Calculated properties

r2SCAN+rVV10 run on polar o-phase (Pca21) HfO2 (110) film with 8 layers of metal ions and vacuum on both sides, c as the polar axis, uptake of 3 NH3 per surface in a 36 Å² cell (remark: not checked against measurements) finished: percent change in the distance between cation planes 1 and 2 with respect to the bulk (counting inward from each surface and averaging the two) = -5.8 %, percent change in the distance between cation planes 2 and 3 with respect to the bulk (counting inward from each surface and averaging the two) = 2.1 %, percent change in the distance between cation planes 3 and 4 with respect to the bulk (counting inward from each surface and averaging the two) = -1.5 %, percent change in the distance between cation planes 4 and 5 with respect to the bulk (counting inward from each surface and averaging the two) = 0.8 %
r2SCAN ΔSCF on HSE06 geometries run on Al2O3 on (0001)-oriented GaN, Al atom (bonded to 5 O at 1.82 to 1.93 Å; 2.3 Å from the defect's centre; 4.2 Å into the amorphous Al2O3 from the interface at the N face (000-1) of GaN) at interstitial H (charge +1; 3.5 Å into the amorphous Al2O3 from the interface at the N face (000-1) of GaN) in a stack (remark: atoms' shifts narrowly missed their lab check; one small model of the interface; the glass has partly ordered; includes a wider rearrangement of the stack; the frozen core made Al's shifts 12% off in test molecules) finished: Al 2p binding energy shift with respect to the same atom without the defect = 0.21 eV
binary-encounter-Bethe (BEB) theory on Hartree-Fock orbitals with an ωB97M-V threshold run on gaseous AlMe3, name: trimethylaluminium (TMA) (remark: not checked against measurements) finished: peak total electron-impact ionisation cross-section = 12.6 Å², position of the maximum in the electron ionisation cross-section = 67 eV
PBE0-D3(BJ)//ωB97X-D3(BJ) run on the gas-phase oxidative addition Ir(Me-amd)(CO) + SiH4 → IrH(Me-amd)(SiH3)(CO), Me-amd: N,N'-dimethylacetamidinate (remark: the same calculation in ωB97M-V missed its lab check on transition metals' reaction enthalpies) finished: H(products) − H(reactants) at 298 K = -241.4 kJ/mol
RPBE run on diffusion of the Ni self-interstitial along the Σ11 (113)[1-10] symmetric tilt grain boundary in fluorite NiSi2 (remark: not checked against measurements; the defect's lowest form includes an antisite, and might come apart; a path might leave an antisite behind) finished: migration barrier along [33-2] = 1.28 eV, excess migration barrier over bulk for the easiest direction = -0.84 eV, migration barrier in the easiest direction minus the bulk's, plus the segregation energy = -2.32 eV
r2SCAN meta-GGA run on monoclinic zirconium dioxide [P21/c, No. 14], substitutional iron impurity at the zirconium site (Fe_Zr), minimum-energy configuration at every charge state (remark: not checked against measurements) finished: (-/2-) double acceptor level above the valence band = 3.05 eV, pressure coefficient of ε(-1/-2) − EV = 29 meV/GPa, pressure derivative of the (-1/-2) level depth below the conduction-band minimum = -29 meV/GPa
BEEF-vdW on rescaled rev-vdW-DF2 geometries run on Si-terminated IrSi(011) surface with one Si atom at 2.7 Å depth replaced by P, crystal axes b, a, c in order of increasing length (remark: the same calculation in rev-vdW-DF2 missed its lab check on pure metals) finished: substitutional incorporation energy (P source: gaseous PH3 minus 3/2 H2, Si sink: crystalline Si) = 0.33 eV, energy of the impurity at this site relative to the same kind of site 4.5 Å deep (negative means more stable here) = 0.12 eV
r2SCAN+rVV10 run on Si(100)-(2×1) with a monolayer of hydrogen (one H on every dimerized Si), reaction Si-H* + Si2Cl6 → Si-Cl* + SiH(SiCl3)Cl2 (ligand's swap with surface hydrogen; SiCl3 = trichlorosilyl), calculated in a cell of 1.18 square nanometers finished: saddle-point distance R(Si···Cl) of the bond formed in the reaction = 2.63 angstrom, saddle-point distance R(Si···H) of the bond formed in the reaction = 1.59 angstrom, TS bond length of the scissile Si-H bond = 1.69 angstrom, TS bond length of the scissile Si-Cl bond = 2.40 angstrom
a collision-limit estimate on ωB97M(2)//PBE0-D3(BJ) with Lindemann falloff run on gas-phase reaction Co2(CO)8 → Co2(CO)7 + CO (remark: not checked against measurements; far from the other functionals; a ground state's spin is unsure; the products need a change of spin) finished: log10 of the upper limit to the rate constant in s⁻¹ at 300 °C in 100 Pa of N2 = -0.1
rev-vdW-DF2 run on free-standing monolayer GaTe (remark: such values missed their lab check) finished: EV relative to E_vac = -5.50 eV
B2GP-PLYP-D3(BJ)//ωB97X-D3(BJ) run on the gas-phase ion-pair formation e⁻ + ZrEt → Zr⁺ + C2H5⁻ + e⁻ (remark: not checked against measurements; a ground state's spin is unsure; an atom's spin-orbit lowering may be too small) finished: thermochemical onset at 0 K = 9.16 eV
r2SCAN meta-GGA run on Pt3Ga [P4/mbm] finished: unit-cell edge length a = 5.499 angstrom, c-axis lattice parameter = 7.917 angstrom; vs experiment: a = 5.47, c = 7.89 Å (polycrystal)
ωB97M-V/SMD//B3LYP-D4 run on fourth transition state in the aqueous cleavage of the Si-N bond of Si(NHSiH3)2(OH)-NHSiH3 (a cluster model of silicon nitride) by water (helped by NH3), 3 further explicit waters, etchant at 1 mol/L, associative path; at this point: Si-N breaks finished: bond order (Wiberg) of the Si–N linkage to the departing fragment = 0.22, partial charge on the central Si from IAO population analysis = 1.77 e, IAO charge q(N) of the leaving atom = -0.98 e
HSE06 on r2SCAN geometries run on InGaZnO4 quenched into the amorphous state at 3 K ps⁻¹, In atom (bonded to 4 O; to 5 O without the defect; 3.79 Å from the defect) at an O vacancy (charge 0; the missing O was bonded to 1 In, 1 Ga and 2 Zn; nearest metals Ga at 1.6 Å, Zn at 1.9 Å, Zn at 2.5 Å, In at 2.5 Å and Ga at 3.5 Å) (remark: such values missed their lab check, which had only other elements; a learned potential made the glass) finished: quadrupole coupling constant C_Q of ¹¹⁵In = 191 MHz
r2SCAN-D4//PBE0-D3(BJ) run on gas-phase reaction YCl2(NH2) → YCl2 + NH2 (remark: not checked against measurements) finished: bond dissociation enthalpy at 298 K = 408.4 kJ/mol
detailed balance with unit sticking on r2SCAN+rVV10//rev-vdW-DF2 run on BH3 on Rh(111) (remark: the same calculation in rev-vdW-DF2 missed its lab check on binding energies; the slab's lower magnetic state isn't used) finished: log10 of the thermal desorption rate constant k_des in s⁻¹ at 200 °C = -15.9, log10 of the thermal desorption rate constant k_des in s⁻¹ at 300 °C = -10.2, log10 of the thermal desorption rate constant k_des in s⁻¹ at 400 °C = -6.3
HSE06 hybrid DFT run on pair of nitrogen atoms replacing neighboring sulfur atoms on opposite faces of a free-standing 2H-phase WS2 monolayer (remark: such values missed their lab check) finished: (0/-) acceptor level above the valence band = 1.47 eV, (0/-) acceptor level below the conduction band = 0.90 eV, absolute (0/-1) transition level (vacuum level = 0) = -4.65 eV, (-/2-) double acceptor level above the valence band = 2.14 eV, (-/2-) double acceptor level below the conduction band = 0.22 eV, absolute (-1/-2) transition level (vacuum level = 0) = -3.97 eV
r2SCAN on r2SCAN+rVV10 geometries run on bare CoSi2(111), ending in a Si-Co-Si trilayer, C atom (bonded to 2 O, and to Co of the surface) of intact adsorbed CO2, coverage 0.91 per nm² finished: ground-state Bader charge of C = 1.22 e, Bader charge on C in the core-hole state, including the charge of the hole = 0.23 e, Bader electrons gained by the adsorbate upon core-hole creation (overestimates the charge transfer) = 1.03
r2SCAN with semicore states run on amorphous InZnO_x (In/Zn = 2/1), O atom (bonded to 2 In and 2 Zn at 2.01 to 2.15 Å), quenched sample no. 1, free of defects (remark: such values missed their lab check; a learned potential made the glass) finished: ¹⁷O quadrupole coupling constant (C_Q) = -2.12 MHz
PBE0-D3(BJ)/SMD//B3LYP-D4 run on the aqueous cleavage of the Ge-Si bond of GeH-Si at a corner of a ten-atom cage cut from silicon and capped with H, as on a (111) face, with Si elsewhere (a cluster model of SiGe) by water, 3 further explicit waters, in pure water, an alternative to the lowest path found, direct path with no adduct (remark: this method missed its lab check; ωB97M-V's barriers for Ge and SiGe are far above those from measured etch rates) finished: Δ‡G at 25 °C (greatest increase from the reactants or any preceding local minimum) = 193.7 kJ/mol
rev-vdW-DF2//r2SCAN+rVV10 run on (0001) face of beta-Si3N4 bearing 6.0 fluorine atoms and 6.0 NH groups per square nanometer, etch step (*N)2(*NH)SiF + CHF3(g) → (*N)2SiF2···*NH(CHF2) (CHF3 adding across the Si-N back bond (to *NH)), computational cell spanning 1.50 nm² in the surface plane (remark: not checked against measurements) finished: energy change on adsorption of the intact reactant (negative if bound) = -0.23 eV, energy change on forming the product from the separated reactants = 2.92 eV, reaction energy from separated reactants to product at the most favorable site found = 1.79 eV
r2SCAN+rVV10 on rescaled rev-vdW-DF2 geometries run on substitutional Ga at the Si site 0.3 Å below the Ni/Si-terminated NiSi(111) surface, crystal axes b, a, c in order of increasing length (remark: the same calculation in rev-vdW-DF2 missed its lab check on pure metals) finished: substitutional incorporation energy (Ga source: gaseous GaH3 minus 3/2 H2, Si sink: crystalline Si) = -1.67 eV, energy of the impurity at this site relative to the same kind of site 4.9 Å deep (negative means more stable here) = -0.35 eV
transition-state theory on r2SCAN+rVV10 run on bare Ru(0001) surface, reaction Ru(EtCp)2 → C14H17Ru* + H* (by C-H scission; Ru(EtCp)2 = bis(ethylcyclopentadienyl)ruthenium) at a full inhibitor layer of thiophene (bound by thiophene → C4H4S*; 2.5 per nm²), lateral cell area 1.57 nm², under 10 Pa of gas (remark: not checked against measurements; assumes that the H is carried off; with estimated vibrations) finished: log10 of the net turnover frequency in s⁻¹ at 150 °C, neglecting competing reactions = 1.8, log10 of the net turnover frequency in s⁻¹ at 250 °C, neglecting competing reactions = 1.1, log10 of the net turnover frequency in s⁻¹ at 350 °C, neglecting competing reactions = 0.7
r2SCAN with a full core hole run on amorphous In-Ga-Zn oxide (In:Ga:Zn = 2:1:2), O atom (neighbours Ga at 1.83 Å (which has 4 O), Ga at 1.86 Å (3 O), Zn at 1.93 Å (4 O); 2.71 Å from the defect) at an O vacancy (charge 0; the missing O was bonded to 3 In and 1 Ga; nearest metals Ga at 1.8 Å, In at 2.0 Å, In at 2.4 Å, In at 2.5 Å and Ga at 3.5 Å), 1 eV broadening, energy scale calibrated to ZnO's measured peak (remark: not checked against measurements; a learned potential made the glass) finished: absolute height of the 1st of 4 peaks in the oxygen K-edge absorption spectrum = 0.98 Mb, cross section at the 2nd of 4 maxima in the O K-edge NEXAFS = 0.82 Mb, oxygen K-edge X-ray absorption cross section at peak 3 of 4 = 0.62 Mb, oxygen K-edge X-ray absorption cross section at peak 4 of 4 = 0.53 Mb